Computed values

According to PBEsol, Pb₂HfZrO₆ (P4/mmm) (at 2 GPa) (remark: doubtful) has a directionally averaged hole effective mass (harmonic mean) of 0.455 mₑ.
At the PBEsol level, BaCaTi2O6 (P4/mmm) (remark: doubtful) shows a directionally averaged hole effective mass (harmonic mean) of 1.130 mₑ.
At the PBE level, Sc6Co16Si7 (Fm-3m) shows a net spin moment of 0.18 μB/atom.
At the r2SCAN level, LaPdGa₆ (P4/mmm) (-2.4% (110) biaxial strain) shows a calculated E_g of 0.00 eV.
At the PBE level, MgZn₃O₄ (P3m1) (-3% strain along the [0001] axis, no transverse cell relaxation) shows an E_strained − E_unstrained of 6.802 meV per atom and a uniaxial stress (+ tensile, − compressive) of -5.519 GPa.
At the PET-OMat-S (machine-learned potential) level, In₂GaAs₃ (P3m1) shows a G_VRH of 27.47 GPa, an E_VRH of 69.97 GPa, a C11 of 92.26 GPa, a C12 of 33.41 GPa, a C13 of 27.74 GPa and a C33 of 101.5 GPa.
At the vdW-DF-C09 level, NiCl₂ (nickel dichloride) (R-3m) (at the lattice parameters of NiBr₂) shows an electron effective mass m* of 1.58 mₑ.
At the LAK level, double perovskite Ba₂ScTaO₆ shows a calculated E_g of 3.76 eV. Measurements on Ba2ScTaO6 (Fm-3m) find a band gap of 4.66 eV (powder, diffuse reflectance).
At the HSEsol level, Al₄As₃Sb (Amm2) (at the lattice parameters of Ga₄As₃Sb) shows a calculated E_g of 1.43 eV.
According to PBE, PdRh₂O₄ (Fd-3m) (at the lattice parameters of CuRh₂O₄) (remark: doubtful) has a density of states within about 0.4 eV of the Fermi energy of 0.819 states/eV per atom.
According to CHGNet 0.3.0 (machine-learned potential), LaCuSTe (P2₁/c) (-1.5% (010) biaxial strain) has an E_strained − E_unstrained of 1.592 meV per atom and an average in-plane stress (tensile positive) of -0.701 GPa.
At the LDA level, AgCrSeTe (R3m) (+1.5% (0001) biaxial strain) shows a maximum site-projected spin moment of 2.828 Bohr magnetons and an average in-plane stress (tensile positive) of 1.351 GPa.